First-principles data

Cs2OsBrClF4 (space group Fmm2) was studied in r²SCAN+rVV10, where its V/N equals 22.9 Å³/atom. Experiment gives Ba2La2O12W2Zn (R-3) a band gap of 3.75 eV (powder, diffuse reflectance). Ba₂La₂O₁₂W₂Zn (space group R3̄, #148) was studied in HSE06 hybrid DFT, where its calculated direct band gap equals 4.75 eV. Within r2SCAN meta-GGA, Bi₂HfNiO₆ (space group R3, #146) is found to have a volumetric mass density of 9.36 g/cm^3, an energy relative to competing phases of 70 meV per atom and an energy of cohesion of 5.21 eV per atom. Within r2SCAN meta-GGA, Mn₂S₄Sn (space group Cmmm, #65) is found to have a net magnetic moment μ of 0.00 μB/atom.